First-principles data

* CH₆N₄O₄ (#14), at 4 gigapascals: HSE06+D3 cell parameter a 3.429 Å, b-axis length 13.27 Å, unit-cell parameter c 10.40 Å, D_calc 1.987 g/cc, average nearest-neighbor distance ⟨dNN⟩ 1.122 Å, shortest bond length from O to its first coordination sphere 1.246 Å [observed: CH6N4O4 (P21/c): a = 3.701, b = 13.875 Å (single crystal, 296 K, single-crystal X-ray diffraction, on the paper's own axes)]
* Al₂AuPd (#164), in the unit cell of PdAuIn₂: HSE electronic DOS in a window of about ±0.2 eV centered on the Fermi energy 0.372 states/eV per atom, Fermi velocity averaged over the Fermi surface 9.976 10⁵ m/s
* IrZnF₆ (#148): GGA-PBEsol lowest zone-centre optic mode frequency (negative when imaginary) 124.9 cm⁻¹
* Sr₂TeCl₂ (#166): r²SCAN+D3(BJ) B0 19 GPa
* C8H10N14O4 (P-1), -2% biaxial strain in the (001) plane: r²SCAN+D3(BJ) (remark: doubtful) electron effective mass m* 3.05 m_0
* NiSbSn (#166): GGA-PBEsol E_form -0.16 eV/atom
* Zn7BeSe7Te (P3m1): revPBE0 computed minimum direct band gap 2.216 eV
* CuMgRbTe₂ (#119), under uniaxial strain of +1% in the [110] direction: OFR2 electron effective mass m* 0.19 m_0
* coesite (silicon dioxide), (100)-plane biaxial strain: -1%: GGA-PBEsol electron effective mass m* 0.47 m_0 [observed: SiO2 (amorphous): electron mass = 0.5 m_e (film, tunnelling effective mass, thermally grown thin oxide, Fowler-Nordheim tunnelling)]
* C₂₀H₁₂I₂N₄O₄ (#9): LDA harmonic average of the effective mass of holes over crystal directions 1.382 m_0
* Bi₂Te₃O₁₀ (#15): MACE-MPA-0 (machine-learned potential) (remark: doubtful: it relaxed to a cell whose proportions differ from the given one's by over 8%) B0 24 GPa
* AlNb₃N₂ (#194), (0001)-plane biaxial strain: -3%: SCAN+rVV10 electronic DOS in a window of about ±0.4 eV centered on the Fermi energy 0.552 states/eV per atom
* BiLuY (#129): r²SCAN D_calc 9.148 g/cc, average nearest-neighbor distance ⟨dNN⟩ 3.181 Å, cell parameter a 4.490 Å, unit-cell parameter c 8.516 Å, average of the 9 shortest interatomic distances from the Bi site 3.243 Å
* CrHfZrC (#187): SevenNet-l3i5 (machine-learned potential) (remark: without LO-TO splitting) highest optical phonon frequency at Γ 578 cm⁻¹
* MnAg₂MgO₄ (#10): HSE computed bandgap energy 1.47 eV
* Ru₃Mo₂W (#187): SevenNet-0 (machine-learned potential) C11 264.6 GPa, C12 278.2 GPa, C13 233.7 GPa, C33 354.2 GPa, C44 22.64 GPa